Simulation summary

[rVV10] neodymium(III) telluride [Pnma]: volume = 33.8 Å³/atom; vs lab value: volume 31.72 Å³/atom (153 K, diffraction)
[RPBE] Th7Rh3 [P6_3mc]: volume = 28.1 Å³/atom; vs lab value: volume 27.40 Å³/atom (diffraction)
[revTPSS] CaZn2P2 [P-3m1]: volume = 18.8 Å³/atom; vs lab value: volume 19.31 Å³/atom (diffraction)
[revTPSS] A15 trivanadium silicide [Pm-3n]: volume = 12.7 Å³/atom; vs lab value: volume 13.30 Å³/atom (diffraction)
[optB86b-vdW] AuTeI [P2_1/c]: volume = 32.6 Å³/atom; vs lab value: volume 32.36 Å³/atom (diffraction)
[r2SCANh] iridium diselenide [Pnma]: volume = 19.6 Å³/atom; vs lab value: volume 19.35 Å³/atom (diffraction)
[DFT-LDA] scandium fluoride [Pm-3m]: volume = 15.7 Å³/atom; vs lab value: volume 16.15 Å³/atom (300 K, diffraction)
[DFT-LDA] geversite (platinum diantimonide): volume = 22.1 Å³/atom; vs lab value: volume 22.28 Å³/atom (diffraction)
[DFT (PBE)] scheelite-type lead molybdate: volume = 15.6 Å³/atom; vs lab value: volume 14.88 Å³/atom (diffraction)
[r2SCAN+D4] gamma'-Bi2MoO6: volume = 15.0 Å³/atom; vs lab value: Bi2MoO6 (Pca21): volume 13.62 Å³/atom (diffraction)
[HSEsol] CrF3 [R-3c]: volume = 11.9 Å³/atom
[MS2] rutile-type zinc fluoride: volume = 11.5 Å³/atom; vs lab value: volume 11.56 Å³/atom (diffraction)
[r2SCAN+D3] NaCl-type sodium iodide: volume = 32.6 Å³/atom; vs lab value: volume 33.90 Å³/atom (diffraction)
[SCAN] TiRh [P4/mmm]: volume = 14.6 Å³/atom; vs lab value: volume 14.95 Å³/atom (diffraction)
[BEEF-vdW] rhombohedral titanium trifluoride [R-3c]: volume = 15.6 Å³/atom; vs lab value: volume 14.53 Å³/atom (diffraction)
[PET-OMATPES (a learned potential that was trained on r2SCAN), at its own relaxed structure and not DFT's] 1T-platinum disulfide [P-3m1]: volume = 20.5 Å³/atom; vs lab value: volume 18.26 Å³/atom (diffraction)
[optB86b-vdW] HoIr [Pm-3m]: volume = 19.4 Å³/atom; vs lab value: volume 19.36 Å³/atom (diffraction)
[revPBE+D3] hcp cadmium: volume = 20.8 Å³/atom; vs lab value: volume 21.59 Å³/atom (diffraction)
[revPBE] L21 Co2MnGe: volume = 12.0 Å³/atom
[RPBE] barium nickel tantalate [P-3m1]: volume = 14.3 Å³/atom; vs lab value: volume 13.53 Å³/atom (diffraction)
[optB86b-vdW] pyrite cobalt disulfide: volume = 13.7 Å³/atom; vs lab value: volume 14.16 Å³/atom (295 K, diffraction)
[vdW-DF2] LiNiPO4 [Pnma]: volume = 10.5 Å³/atom; vs lab value: volume 9.81 Å³/atom (diffraction)
[optB88-vdW] copper oxysulfate [C2/m]: volume = 12.1 Å³/atom; vs lab value: volume 11.94 Å³/atom (diffraction)
[r2SCANh] cesium metavanadate [Pbcm]: volume = 19.3 Å³/atom; vs lab value: volume 19.11 Å³/atom (diffraction)
[SCAN] lanthanum oxybromide [P4/nmm]: volume = 21.6 Å³/atom; vs lab value: volume 21.07 Å³/atom (diffraction)
[DFT (PBEsol)] calcium ferrite-type strontium indate: volume = 13.2 Å³/atom; vs lab value: volume 13.10 Å³/atom (diffraction)
[r2SCAN+D4] cubic zirconium tungstate [P2_13]: volume = 17.6 Å³/atom; vs lab value: volume 17.44 Å³/atom (diffraction)
[r2SCAN+D3] ScSI [Pmmn]: volume = 29.5 Å³/atom
[RPBE] Cu3SbSe3 [Pnma]: volume = 22.3 Å³/atom; vs lab value: volume 20.70 Å³/atom (diffraction)
[HSE06+D3] Cd4As2Br3 [Pa-3]: volume = 27.4 Å³/atom; vs lab value: volume 27.95 Å³/atom (150 K, diffraction)
[AM05] L21 Ni2TiGa: volume = 12.2 Å³/atom; vs lab value: volume 12.71 Å³/atom (diffraction)
[r2SCANh] CeRhAs [Pnma]: volume = 21.1 Å³/atom; vs lab value: volume 19.92 Å³/atom (diffraction)